Computed values

r2SCAN+rVV10 run on TiPt2S6 in #162 finished: density = 5.915 g/cm³, mean distance to the nearest neighbour = 2.400 Å, lattice constant a = 6.010 Å, lattice constant c = 5.657 Å, mean distance from the Pt site to its 6 nearest neighbours = 2.395 Å
HSE06+D3 run on SiH3F in #14 (remark: doubtful) finished: hole mass (harmonic mean over directions) = 2.756 m_e
LDA run on Sc2CoGa in #123 finished: formation energy = -0.56 eV/atom
vdW-DF2 run on KCl finished: bulk modulus = 23 GPa [experiment: bulk modulus 17.5 GPa (295 K)]
rVV10 run on C10H9N3 in #2, P = 2 GPa finished: volume = 8.7 Å³/atom [experiment: C10H9N3 (P-1) at ambient pressure: volume 10.40 Å³/atom (200 K, diffraction)]
rVV10 run on C2H6P10S2 in P-1 finished: calculated band gap = 0.00 eV
EV93 run on WCl3Br in C2/m, at 1.5 GPa finished: calculated smallest direct gap = 0.398 eV
HISS run on HfZr2VN4 in #5, spin-unpolarized finished: calculated band gap = 0.00 eV
HSE06 run on Na2Hg2CaBi2 in #166, (0001) biaxial strain, ε = +2% finished: calculated band gap = 0.00 eV
rSCAN run on Mo2AsN in #25 finished: density of states within about 0.4 eV of the Fermi level = 0.598 states/eV per atom
PBEsol run on Rb2AgTlF6 in #12, uniaxially strained by -1% along [100] (remark: doubtful) finished: hole mass (harmonic mean over directions) = 1.762 m_e
PBE0@PBE run on LaLuO3 in #221 finished: calculated smallest direct gap = 4.994 eV [experiment: LaLuO3 (Pnma): optical gap 5.6 eV (at an unstated temperature, on a single crystal)]
PBEsol run on PbLa2Nb2O9 in #139, in the BaLa2Nb2O9 lattice finished: hole mass (harmonic mean over directions) = 1.081 m_e
r2SCAN run on InB5P3As3 in #8 finished: formation energy = -0.07 eV/atom
PBEsol run on W2Co3Cu in #166 finished: magnetic moment = 0.22 μB/atom
DSH run on AgHgSI in Pmma, +0.8% biaxial strain in the (001) plane finished: calculated smallest direct gap = 2.770 eV
LAK run on MnNi5Ga4 in #123 finished: magnetic moment = 0.52 μB/atom
HSE06 run on ε-In2S3, uniaxially strained by +0.5% along [11-20] finished: lattice constant a = 6.582 Å, lattice constant c = 17.64 Å, density = 4.886 g/cm³, mean distance to the nearest neighbour = 2.558 Å, shortest distance from In to its first shell of neighbours = 2.557 Å, longest distance from In to its first shell of neighbours = 2.715 Å [experiment: unstrained In2S3 (R-3c): a = 6.561, c = 17.57 Å (diffraction); unstrained In2S3 (β, I41/amd): density 4.613 g/cm³ (single crystal)]
PBEsol run on Cu2ZnO4 in #88 (remark: doubtful) finished: electron effective mass = 3.81 m_e
PBEsol run on TaPb2 in Fddd, +3% uniaxial strain along [010] finished: volume = 23.8 Å³/atom
r2SCAN run on WTi2Se6 in #162 finished: reflectance at 589 nm = 47.70 %, refractive index at 589 nm = 3.101, extinction coefficient at 589 nm = 2.627, refractive index at 193 nm = 1.340, extinction coefficient at 193 nm = 1.371
MACE-MPA-0 (machine-learned potential) run on AuAg2InSn4 in P-3m1 finished: volume = 25.5 Å³/atom
PBEsol run on ordered Mg0.5Cd0.5InCl3 in #146 finished: elastic Debye temperature = 136.0 K
r2SCAN-L run on RuVCoGa in #216 finished: density of states within about 0.2 eV of the Fermi level = 0.710 states/eV per atom, mean Fermi velocity = 2.068 10⁵ m/s, spin polarisation near the Fermi level = 93.35 %, largest spin moment on one atom = 0.916 μB
r2SCAN run on ScAgV2O7 in #5, uniaxially strained by -1.6% along [100] finished: calculated band gap = 1.96 eV
PET-MAD-S 1.6 (machine-learned potential) run on HgPb4SSe4 in R3m finished: formation energy = -0.44 eV/atom
PET-OMAD-S (machine-learned potential) run on HfNb2Si2C5 in #160 (remark: without LO-TO splitting) finished: highest zone-center phonon = 820 cm-1
HSE06 run on Zr4N2O5 in #108 finished: calculated band gap = 3.61 eV
PBEsol run on L10 CoPt in #123, FM configuration finished: volume = 12.9 Å³/atom [experiment: CoPt (P4/mmm): volume 13.34 Å³/atom (diffraction)]
HSE06 run on YUO4 in #123 finished: magnetic moment = 0.17 μB/atom
WC run on PdCuAsO in P4/nmm finished: calculated band gap = 0.00 eV
SevenNet-0 (machine-learned potential) run on Pt3Ir2Al in #65 finished: formation energy = -0.32 eV/atom